Calculated properties

Formula, Space group, Case, Functional, Remark, Result, expt.
CsBa2Br3Cl2, P21/c, -, r2SCAN+rVV10, -, magnetization M 0.0 μB per atom, -
Cu2As, P4/nmm, -, PBE, -, formation enthalpy 0.0 eV/atom, -
Pd3B, Pnma, -, r2SCAN, -, D_calc 10.78 g cm⁻³; formation energy with respect to competing phases -8 meV atom⁻¹; cohesive energy of the solid 4.89 eV/atom; density of states at the Fermi energy 0.36 per eV per atom, density 10.925 g/cm³ (X-ray)
Rb2O2, Immm, -, HSE06, -, calculated min. direct gap 3.48 eV, -
Cs2BiCuBr6, Fm-3m, -, r2SCAN+rVV10, -, calculated min. direct gap 1.75 eV, -
(301)-oriented La2Pd2Cd surface, P4/mbm, -, r2SCAN, -, surface energy 1.0 J/m^2, -
Sr2NiO4, I4/mmm, -, r2SCAN+U, -, max. atomic moment 0.85 μ_B; saturation magnetic polarisation J_s 0.00 T; spin polarization ratio at the Fermi energy (absolute value) 100 %; min(E_non-FM) − E_FM 9.3 meV per magnetic atom, -
LiMgAlF6, P312, -, "PET-OMat, on slabs that it relaxed and DFT didn't", -, "area-weighted surface energy ⟨γ⟩ from the Wulff construction (MLIP-relaxed slabs, no DFT relaxation) 0.40 J/m^2; percentage of total facet area on the dominant form of the equilibrium habit, from slabs relaxed by a machine-learned force field (MLFF) alone 40 %; equilibrium crystal shape (ECS) flatness with MLFF-only slab relaxation 2.64; Wulff shape elongation (slabs relaxed with an MLIP only) 1; Wulff particle sphericity Ψ (slabs relaxed by MLFF only) 0.81", -
Li3OBr, Cmcm, -, r2SCAN, -, formation enthalpy -1.8 eV/atom, -
ballistically displaced Hg in GaSb subjected to −1.1% strain, -, -, PBEsol with the dimer method, -, activation energy for return 0.0275 eV, -
LuNi2Ge2, I4/mmm, H(i), r2SCAN, -, single-atom hydrogen binding energy in the host -0.39 eV; relaxation volume Ω_rel of an interstitial hydrogen atom 2.7 Å3; ΔM_tot of the cell on adding one H atom 0.00 μ_B, -
NdNi2Ge2, I4/mmm, -, r2SCAN, -, formation enthalpy -0.7 eV/atom, -
(100)-oriented ReO3-type UO3 surface, -, -, r2SCAN+rVV10, -, IP 7.1 eV, -
⅔ H + ⅓ CH3 on diamond (111) at −1% strain, -, -, PBEsol, counted from the hydrogen-terminated face, change in surface stress (Δf) -1.81 N/m, -
TlCa2BiO6, R3, -, r2SCAN, -, V/N 14 Å3/atom, -
LiGaO2, Pmc21, -, r2SCAN+rVV10, -, V/N 11 Å3/atom, LiGaO2 (Pna21): volume 10.75 Å³/atom (diffraction)